First-principles data

PBEsol run on orthorhombic In4Se3 in Pnnm, orthorhombic finished: modulus of rigidity = 18 GPa, Young's modulus = 46 GPa; vs expt.: Young's modulus 47 GPa (ultrasonic pulse-echo)
r2SCAN run on Pd8GeTe2 in R3c finished: total magnetic moment per atom = 0.00 Bohr magnetons per atom
Boltzmann equation in the hybrid HSE06 run on rhombohedral MgCN2 in R-3m, rhombohedral finished: κ_C/(κ_P + κ_C) at 300 K (phonon BTE, HSE06) = 1.19 %, κ_ph anisotropy ratio (max/min, 300 K, HSE06-BTE) = 1.31, smallest principal value of the lattice thermal conductivity tensor at 300 K (HSE06) = 19.8 W/m-K, average phonon linewidth-to-frequency ratio at 300 K from the Boltzmann transport equation with HSE06 = 1.18 %, orientationally averaged κ_ph at T = 300 K from the BTE with HSE06 force constants = 21.82 W/m-K
strained cells' levels (r2SCAN, without spin-orbit coupling) run on orthorhombic KAlSb4 in Pnma, orthorhombic finished: CBM deformation potential E_def = 3.9 eV